Calculated properties

Calculations on NaNdS$_{2}$ [R$\bar{3}$m] (+0.5% biaxial strain in the (0001) plane) with PBE yield a lattice strain Δd/d$_{0}$ of the (0001) planes of -0.402 %.
With MACE-MPA-0 (machine-learned potential), we obtain for ScIn3O6 [P-3m1] (remark: without LO-TO splitting) a highest-frequency Γ mode without LO–TO splitting of 592 cm⁻¹.
Calculations on ordered CdS$_{0.5}$Se$_{0.5}$ [P3m1] (P3m1 order with 33% unlike pairs) with RPBE yield a volume per atom of 29.2 Å3/atom.
Calculations on Ti$_{3}$IrSi$_{4}$ [Pm] with PBEsol yield a minimum first-shell coordination distance d$_{min}$ of Si of 2.420 angstrom and a longest Si bond length in the first coordination shell of 2.718 angstrom.
With r2SCAN, we obtain for CuAlSSe [Pmm2] a formation enthalpy of -0.85 eV atom⁻¹.
With PBE, we obtain for La$_{2}$MoSbSe$_{2}$ [P$\bar{4}$m2] (at 2 GPa) a computed energy band gap of 0.00 eV.
Experimentally, unstrained Ni2In3 (P-3m1) has a volume of 17.65 Å³/atom (diffraction). Calculations on Ni$_{2}$In$_{3}$ [P$\bar{3}$m1] (-1% biaxial strain in the (0001) plane) with PET-OMat-S (machine-learned potential) yield a volume per atom of 17.9 Å3/atom.
As measured, RbBe2BO3F2 (R32) has an optical gap of 7.75 eV (UV absorption edge). Calculations on RbBe$_{2}$BO$_{3}$F$_{2}$ [R32] with HSE06@PBE yield a computed energy band gap of 7.66 eV.